Computed values

Task: estimate the DFT-r2SCAN result for SnGe₁₂Si (space group R3m) (under an applied pressure of 2 GPa).
Answer: lattice constant a 4.012 Å, lattice constant c 68.84 Å, density 5.286 g/cm³, mean distance to the nearest neighbour 2.436 Å, shortest distance from Ge to its first shell of neighbours 2.385 Å and longest distance from Ge to its first shell of neighbours 2.618 Å

Task: estimate the rVV10 result for TaMnSe₅ (space group P2₁/m) (+0.75% strain applied along the [010] axis) (remark: not the ground state).
Answer: lattice constant a 9.230 Å, lattice constant b 3.603 Å, lattice constant c 10.53 Å, density 6.623 g/cm³, mean distance to the nearest neighbour 2.550 Å and shortest distance from Se to its first shell of neighbours 2.490 Å

Task: estimate the DFT-r2SCAN result for Hf₃Zr₆Ti₃Fe₂Se₄ (space group P31m) (under an applied pressure of 3 GPa).
Answer: lattice constant a 7.368 Å, lattice constant c 6.870 Å, density 8.503 g/cm³, mean distance to the nearest neighbour 2.654 Å, shortest distance from Ti to its first shell of neighbours 2.774 Å and longest distance from Ti to its first shell of neighbours 3.459 Å

Task: estimate the DFT-HSE06 result for Al₂InAs₃ (space group Cmc2₁) (+0.75% strain applied along the [001] axis).
Answer: lattice constant a 12.29 Å, lattice constant b 7.098 Å, lattice constant c 6.792 Å, density 4.413 g/cm³, mean distance to the nearest neighbour 2.488 Å and shortest distance from In to its first shell of neighbours 2.640 Å

Experimentally, C4H8N10O8 (P-1) has a = 5.769, b = 7.321, c = 8.406 Å (single crystal, 296 K, single-crystal X-ray diffraction, on the paper's own axes).
Task: estimate the r²SCAN+D3(BJ) result for C₄H₈N₁₀O₈ (space group P1̄).
Answer: lattice constant a 5.765 Å, lattice constant b 7.297 Å, lattice constant c 8.185 Å, density 1.897 g/cm³ and mean distance to the nearest neighbour 1.197 Å

Q: What does DFT-r2SCAN give for K₂Fe₂AlGaH₁₂ (space group C2)?
A: The lattice constant a is 12.47 Å, the lattice constant b is 7.439 Å, the lattice constant c is 4.294 Å, the density is 2.651 g/cm³, the mean distance to the nearest neighbour is 1.704 Å and the β of the conventional cell is 110.1 °.

Measurements on HfN (cubic, Fm-3m) find a density of 13.94 g/cm³ (theoretical (X-ray) density).
Task: estimate the DFT-r2SCAN result for HfN (space group P-62m).
Answer: lattice constant a 5.379 Å, lattice constant c 3.025 Å, density 12.65 g/cm³, mean distance to the nearest neighbour 2.194 Å, shortest distance from Hf to its first shell of neighbours 2.177 Å and longest distance from Hf to its first shell of neighbours 2.227 Å

Task: estimate the DFT-r2SCAN result for Ag4SiGeS6 (space group P1).
Answer: lattice constant a 6.530 Å, lattice constant b 6.664 Å, lattice constant c 7.003 Å, density 4.631 g/cm³, mean distance to the nearest neighbour 2.267 Å and shortest distance from S to its first shell of neighbours 2.078 Å

Q: What does DFT-r2SCAN give for CdBe₃S₃Se (space group Pmm2)?
A: The lattice constant a is 3.621 Å, the lattice constant b is 3.622 Å, the lattice constant c is 10.70 Å, the density is 3.725 g/cm³ and the mean distance to the nearest neighbour is 2.199 Å.

Task: estimate the DFT-r2SCAN result for BaAu₂AlSn (space group P4/nmm) (under an applied pressure of 1.5 GPa).
Answer: lattice constant a 4.758 Å, lattice constant c 10.61 Å, density 9.364 g/cm³, mean distance to the nearest neighbour 2.823 Å, shortest distance from Au to its first shell of neighbours 2.540 Å and longest distance from Au to its first shell of neighbours 2.913 Å

Task: estimate the DFT-HSE06 result for thortveitite-type scandium digermanate (space group C2/m) (under an applied pressure of 6 GPa).
Answer: lattice constant a 6.496 Å, lattice constant b 8.573 Å, lattice constant c 4.867 Å, density 4.353 g/cm³, mean distance to the nearest neighbour 1.788 Å and shortest distance from Sc to its first shell of neighbours 2.052 Å

Task: estimate the DFT-r2SCAN result for Co₅Ga₆ (space group Immm) (+1% strain applied along the [100] axis).
Answer: lattice constant a 4.056 Å, lattice constant b 5.556 Å, lattice constant c 12.02 Å, density 8.743 g/cm³, mean distance to the nearest neighbour 2.430 Å and shortest distance from Ga to its first shell of neighbours 2.416 Å

Q: What does HSE06+D3 give for Al6Se5S (space group P3m1)?
A: The lattice constant a is 3.703 Å, the lattice constant c is 24.97 Å, the density is 3.296 g/cm³, the mean distance to the nearest neighbour is 2.417 Å, the shortest distance from Al to its first shell of neighbours is 2.349 Å and the longest distance from Al to its first shell of neighbours is 2.574 Å.

Task: estimate the DFT-r2SCAN result for HfCoSi (space group Pnma) (-1% equibiaxial strain in (010)).
Answer: lattice constant a 6.297 Å, lattice constant b 3.843 Å, lattice constant c 6.946 Å, density 10.49 g/cm³, mean distance to the nearest neighbour 2.437 Å and shortest distance from Co to its first shell of neighbours 2.307 Å

Task: estimate the DFT-HSE06 result for CuAgHgSiS₄ (space group I4̄).
Answer: lattice constant a 5.549 Å, lattice constant c 10.88 Å, density 5.238 g/cm³ and mean distance to the nearest neighbour 2.269 Å

Task: estimate the DFT-r2SCAN result for TiMo2Si3Ge3 (space group C2) (+1.2% uniaxial strain along [010]).
Answer: lattice constant a 4.776 Å, lattice constant b 8.336 Å, lattice constant c 6.551 Å, density 6.901 g/cm³, mean distance to the nearest neighbour 2.562 Å and shortest distance from Si to its first shell of neighbours 2.552 Å